## orthorhombic ordered Zr$_{0.25}$Ti$_{0.75}$Si (Pmc2$_1$, orthorhombic), ordered, space group Pmc21, 40% unlike pairs
SevenNet-l3i5 (machine-learned potential) results
formation energy: -0.8 eV atom⁻¹

## monoclinic V$_2$FeNiS$_2$ (Pm, monoclinic)
PBEsol results
remark: doubtful: it includes the strain energy of another functional's geometry
formation energy: -0.4 eV atom⁻¹

## PtAgCu3 (R3m)
r2SCAN+rVV10 results
remark: doubtful: it includes the strain energy of another functional's geometry
formation energy: 0.0 eV atom⁻¹

## TaNb3C4 (Cmmm)
RPBE results
remark: doubtful: it includes the strain energy of another functional's geometry
formation energy: -0.6 eV atom⁻¹

## monoclinic ordered Sn$_{0.4}$Ge$_{0.6}$S$_{0.2}$Se$_{0.8}$ (Cm, monoclinic)
MACE-MPA-0 (machine-learned potential) results
formation energy: -0.3 eV atom⁻¹

## rhombohedral ordered Mg$_{0.5}$Cd$_{0.5}$Si$_{0.5}$Ge$_{0.5}$O$_3$ (R3, rhombohedral)
PBEsol results
formation energy: -2.1 eV atom⁻¹

## orthorhombic V$_2$WGe$_6$ (C222, orthorhombic)
PBE results
formation energy: -0.1 eV atom⁻¹

## Sc3Co5B2 (P4/mbm)
PBE results
formation energy: -0.5 eV atom⁻¹

## Li4GaH4 (I4/m)
PET-OMat-S (machine-learned potential) results
formation energy: -0.2 eV atom⁻¹

## orthorhombic ordered Ta$_{0.5}$Nb$_{0.5}$P (Imm2, orthorhombic)
PBE results
formation energy: -1.0 eV atom⁻¹

## orthorhombic ordered TiTa$_{0.5}$Nb$_{0.5}$Al$_6$ (Pmmm, orthorhombic)
r2SCAN results
formation energy: -0.4 eV atom⁻¹

## normal spinel dizinc stannate
MACE-MPA-0 (machine-learned potential) results
formation energy: -1.6 eV atom⁻¹

## orthorhombic ordered Sn$_{0.5}$Ge$_{0.25}$Si$_{0.25}$Se$_2$ (Cmm2, orthorhombic)
PBE results
formation energy: -0.1 eV atom⁻¹

## trigonal ordered HgSe$_{0.5}$Te$_{0.5}$ (P3m1, trigonal)
PBE+D3(BJ) results
formation energy: -0.1 eV atom⁻¹

## orthorhombic silicon(IV) selenide (SiSe$_2$) (Ibam, orthorhombic)
PET-OMat-S (machine-learned potential) results
remark: doubtful: it includes the strain energy of another functional's geometry
formation energy: -0.4 eV atom⁻¹
lab value: formation enthalpy -180 kJ/mol, or -0.61 eV/atom (298 K, thermochemical tables)

## rhombohedral AlInO$_3$ (R$\bar{3}$, rhombohedral)
SevenNet-0 (machine-learned potential) results
formation energy: -2.3 eV atom⁻¹